Simulation summary

molybdomenite (lead selenite) | r²SCAN | net spin moment 0.00 Bohr magnetons per atom
tau-boride Ni$_{21}$Nb$_{2}$B$_{6}$ | r²SCAN | net spin moment 0.00 Bohr magnetons per atom
CrAgF$_{5}$ (P$\bar{1}$) | r2SCAN+U | net spin moment 0.00 Bohr magnetons per atom
NpB4 (P4/mbm) | r²SCAN | net spin moment 0.00 Bohr magnetons per atom
Fe$_{15}$V$_{2}$Th$_{2}$ (R$\bar{3}$m) | r²SCAN | net spin moment 1.69 Bohr magnetons per atom
TcFeF$_{6}$ (R$\bar{3}$) | r²SCAN | ρ$_{calc}$ 4.26 g cm⁻³ | decomposition energy (negative if stable) -31 meV/atom | cohesive energy 4.48 eV per atom
FeMnO$_{3}$ (Cc), start: r²SCAN | DFT (r2SCAN) | E$_{g}$ (r2SCAN starting point of G0W0) 0.61 eV
CdLiCsS$_{2}$ (I$\bar{4}$m2) | r²SCAN | E$_{f}$ -1.27 eV per atom
Heusler PbPd$_{2}$Sc | the RPA on formation and cohesion (on PBE's orbitals) | RPA cohesive energy 4.15 eV per atom | random-phase-approximation (RPA) formation energy -0.75 eV per atom
Cd(OH)$_{2}$·H$_{2}$O (Cmc2$_{1}$) | r2SCAN+D3 | ρ$_{calc}$ 3.91 g cm⁻³ | decomposition energy (negative if stable) 23 meV/atom
hausmannite (trimanganese tetraoxide) | r²SCAN | volume 10.9 Å3/atom [observed: volume = 11.21 Å³/atom (diffraction)]
Ti$_{2}$Mg$_{3}$B$_{10}$ (P6/mmm) | GGA-PBE | volume 9.2 Å3/atom